Simulation summary

| crystal | space group | system | method | remark | bulk elastic modulus [GPa] | observed |
|---|---|---|---|---|---|---|
| Lu2GaAlO6 | R3 | - | MACE-MPA-0 (machine-learned potential) | - | 150 | - |
| rhombohedral CuAlTi2O6 | R3 | - | MACE-MPA-0 (machine-learned potential) | - | 189 | - |
| BaGeMoO6 | P312 | - | DFT-PBE | - | 91 | - |
| Pb2BiTaO6 | Pmna | - | MACE-MPA-0 (machine-learned potential) | - | 106 | - |
| PdPtTe2 | P-3m1 | - | PET-OMat-S (machine-learned potential) | - | 97 | - |
| Li2TaNbO6 | R-3 | - | PET-OMat-S (machine-learned potential) | - | 139 | - |
| TaSi3C4 | P3m1 | - | PET-OMAD-S (machine-learned potential) | - | 210 | - |
| FeSi-type RuSi | P213 | - | revPBE | - | 201 | - |
| hexagonal InAlTe3 | P6_3/mmc | - | SevenNet-0 (machine-learned potential) | - | 41 | - |
| trigonal HfSnSe4 | P-3m1 | - | rev-vdW-DF2 | - | 33 | - |
| monoclinic InGaSb2 | Cm | Cm order with 54% unlike pairs | MACE-MPA-0 (machine-learned potential) | - | 45 | - |
| Ga4AlP5 | I-4 | - | MACE-MPA-0 (machine-learned potential) | - | 83 | - |
| cubic ScAs | Fm-3m | on the lattice of ScSb | DFT-PBEsol | - | 35 | - |
| ZrNb2MoN4 | Cm | - | PET-OMat-S (machine-learned potential) | - | 276 | - |
| orthorhombic TiWO5 | Pmn2_1 | - | MACE-MPA-0 (machine-learned potential) | - | 146 | - |
| ScGa2AlO6 | R3 | R3 order with 54% unlike pairs | SevenNet-l3i5 (machine-learned potential) | - | 192 | - |
| tetragonal CuSnO2 | I4mm | - | DFT-PBEsol | - | 92 | - |
| monoclinic WTa2Ge2Si4 | C2 | - | MACE-MPA-0 (machine-learned potential) | - | 236 | - |
| bct Sn | I4/mmm | - | DFT-PBEsol | - | 56 | bulk modulus 56.65 GPa (body-centered tetragonal, high-pressure phase, extrapolated to zero pressure, diamond anvil XRD) |
| tetragonal ScInAl2N4 | I-4 | - | DFT-PBE | - | 159 | - |
| rhombohedral TlPb | R-3m | - | PET-OMat-S (machine-learned potential) | - | 32 | - |
| cubic Ti4C3N | Pm-3m | - | DFT (LDA) | - | 295 | - |
| hcp Pd | P6_3/mmc | - | optB86b-vdW | - | 186 | Pd (fcc, Fm-3m): bulk modulus 187 GPa (298 K, annealed) |
| Li3Sb | Fm-3m | - | PET-OMAD-S (machine-learned potential) | - | 33 | - |
| monoclinic TiTa2NbC4 | C2/m | - | PET-MAD-S 1.6 (machine-learned potential) | - | 245 | - |
| trigonal CdZn3SeTe3 | P3m1 | - | MACE-MPA-0 (machine-learned potential) | - | 44 | - |
| tetragonal CoRuGeSi | P4mm | - | PET-OMat-S (machine-learned potential) | - | 180 | - |
| cubic Au3Cu | Pm-3m | - | DFT-PBEsol | - | 171 | - |
| orthorhombic CuSn4 | Ccce | - | PET-MAD-S 1.6 (machine-learned potential) | doubtful | 58 | - |
| tetragonal GeZrO4 | P4/nbm | - | MACE-MPA-0 (machine-learned potential) | - | 219 | GeZrO4 (I41/a): bulk modulus 238 GPa (high-pressure angle-dispersive powder X-ray diffraction) |
| 3C-SiC | F-43m | - | vdW-DF-cx | - | 218 | bulk modulus 210 GPa (cubic, 293 K, polycrystal average from single-crystal data) |
| HfMoN2 | P-6m2 | - | PET-OMat-S (machine-learned potential) | - | 274 | - |